Q: What does PET-OMAD-S (machine-learned potential) give for rock-salt TlBr in Fm-3m (+1.2% uniaxial strain along [001])?
A: The average volume per atom is 35.5 Å³ per atom.
When unstrained TlBr (Pm-3m) is measured, the volume is 31.52 Å³/atom (diffraction).

Task: estimate the SevenNet-l3i5 (machine-learned potential) result for Fe3Co10Pt in P3m1.
Answer: average volume per atom 11.1 Å³ per atom

Q: What does GGA-PBEsol give for ordered Ge$_{0.125}$Si$_{0.875}$ in Pmm2 (at 4 GPa)?
A: The average volume per atom is 19.6 Å³ per atom.

Q: What does GGA-PBEsol give for In$_6$NP$_2$As$_3$ in P3m1?
A: The average volume per atom is 25.0 Å³ per atom.

Q: What does rev-vdW-DF2 give for WCrP$_2$I$_2$ in P$\bar{6}$m2?
A: The average volume per atom is 20.0 Å³ per atom.

Q: What does GGA-PBE give for hcp Ru in P63/mmc?
A: The average volume per atom is 13.7 Å³ per atom.
In experiments on it, the volume is 13.55 Å³/atom (diffraction).

Task: estimate the GGA-PBE result for RhO2 in I41/amd.
Answer: average volume per atom 12.3 Å³ per atom

Task: estimate the GGA-PBE result for TiO$_2$ in P4$_2$/nmc (at 10 GPa).
Answer: average volume per atom 9.5 Å³ per atom
When TiO2 (P42/mnm) at ambient pressure is measured, the volume is 10.41 Å³/atom (diffraction).

Q: What does MACE-MPA-0 (machine-learned potential) give for InGa$_2$ScN$_4$ in P$\bar{4}$2m (+2% uniaxial strain along [100])?
A: The average volume per atom is 13.5 Å³ per atom.

Task: estimate the GGA-PBE result for Ir$_3$Pt in Cmmm (+1.6% uniaxial strain along [100]).
Answer: average volume per atom 14.9 Å³ per atom

Q: What does SevenNet-0 (machine-learned potential) give for MnFeCr4S8 in F-43m (-2% uniaxial strain along [110]) (remark: not the ground state)?
A: The average volume per atom is 17.7 Å³ per atom.

Task: estimate the vdW-DF-cx result for YHg in Pm-3m (+2% biaxial strain in the (001) plane).
Answer: average volume per atom 24.4 Å³ per atom
In the lab, unstrained YHg (Pm-3m) shows a volume of 24.92 Å³/atom (diffraction).